Computed values

We ran PW91 on hexagonal MoSiC$_{2}$ in P6$_{3}$mc (-2% biaxial strain in the (0001) plane) and found that its calculated E$_{g}$ is 0.00 eV.

We ran LDA on SiGa in Fm-3m and found that its calculated E$_{g}$ is 0.00 eV.

When monoclinic GeSiN$_{2}$O in Cm (+3% uniaxial strain along [010]) is calculated with mBJ, the calculated E$_{g}$ is 4.62 eV.

When Ta2Ti2CN in Pm is calculated with MS2, the calculated E$_{g}$ is 0.00 eV.

We ran HSE06@PBE on trigonal WMoTe$_{4}$ (tungsten molybdenum telluride) in P$\bar{3}$m1 and found that its calculated E$_{g}$ is 1.11 eV.

When Cd5ZnO6 (alloy, Fm-3m) is measured, the optical gap is 2.88 eV (film, optical absorption). When hexagonal Cd$_{5}$ZnO$_{6}$ (cadmium zinc oxide) in P$\bar{6}$m2 is calculated with PBE, the calculated E$_{g}$ is 0.00 eV.

When monoclinic TiWN (titanium tungsten nitride) in Cm (-0.75% biaxial strain in the (001) plane) is calculated with PBEsol, the calculated E$_{g}$ is 0.00 eV.

Experimentally, NaCl (Fm-3m) has a band gap of 8.8 eV (single crystal, approximate, from Wannier-Mott exciton series limit). When rock-salt NaCl in Fm-3m is calculated with GW (G₀W₀@PBE), the calculated E$_{g}$ is 8.14 eV.